Simulation summary

LiInCo2O4 [C2/m] was studied in RPBE, where its enthalpy of formation equals -1.08 eV per atom.

Within hybrid DFT (HSE06), Lu2Sc2InGa2N7 [Imm2] is found to have a calculated lowest direct bandgap of 2.259 eV.

In experiments on NiSi (Pnma), the highest zone-centre phonon is 398 cm⁻¹ (film, Raman scattering at room temperature). NiSi [Pmmn] (+2.4% biaxial strain in the (100) plane) was studied in PET-MAD-S 1.6 (machine-learned potential) (remark: without LO-TO splitting), where its highest-frequency Γ mode without LO–TO splitting equals 389 cm⁻¹.

HfSSe [P3m1] was studied in PET-MAD-S 1.6+D3(BJ) (machine-learned potential), where its enthalpy of formation equals -1.72 eV per atom.

Sn2Si3CGe4 [R3m] was studied in PET-OMAD-S (machine-learned potential), where its VRH shear modulus G equals 18.83 GPa, its isotropic Young's modulus in the Voigt–Reuss–Hill (VRH) scheme equals 51.85 GPa, its C11 equals 96.03 GPa, its C12 equals 55.15 GPa, its C13 equals 46.76 GPa and its C33 equals 151.8 GPa.

TiSnS3Se [P3m1] was studied in DFT (PBEsol) (remark: doubtful: it includes the strain energy of another functional's geometry), where its enthalpy of formation equals -0.82 eV per atom.

Within SevenNet-l3i5 (machine-learned potential), IrCuAl4 [P4/mmm] is found to have a volume per atom of 17.0 Å³/atom.

As measured, unstrained MgF2 (P42/mnm) has a band gap of 12.4 eV (reflectance). fluorite MgF2 [Fm-3m] (-3% uniaxial strain along [110], other dimensions held) was studied in PBE0@PBE, where its calculated band gap E_g equals 9.32 eV.

ordered W0.5Mo0.5S0.5Te1.5 [P3m1] (-2% biaxial strain in the (0001) plane) was studied in DFT (LDA), where its calculated band gap E_g equals 0.40 eV.

Within rev-vdW-DF2, BP [P6_3/mmc] (+0.5% uniaxial strain along [1-100]) is found to have a ⟨ε_⊥⟩ of -0.072 %.

Within DFT (PBEsol), Y2CuS4 [I4/mmm] is found to have an enthalpy of formation of -1.37 eV per atom.

Within DFT (PBE), ZrWSSe3 [P3m1] (remark: doubtful) is found to have a near-Fermi-level density of states (DOS, window half-width ≈ 0.2 eV) of 0.176 states/eV per atom.

Mg2Co3Cu3C2 [P-4m2] (at 7.5 GPa) was studied in DFT (PBEsol), where its near-Fermi-level density of states (DOS, window half-width ≈ 0.2 eV) equals 0.580 states/eV per atom.

Within MACE-MPA-0 (machine-learned potential), Ga2AlBN4 [Pm] (remark: without LO-TO splitting) is found to have a highest-frequency Γ mode without LO–TO splitting of 865 cm⁻¹.

Within DFT (PBEsol), ordered Zn0.5Hg0.5S [P4/mmm] is found to have a near-Fermi-level density of states (DOS, window half-width ≈ 0.2 eV) of 0.259 states/eV per atom and a Fermi velocity averaged over the Fermi surface of 7.018 10⁵ m/s.

Mg2CdZn2O5 [R3m] was studied in DFT (PBEsol), where its orientationally averaged effective hole mass (harmonic average) equals 0.692 m_0.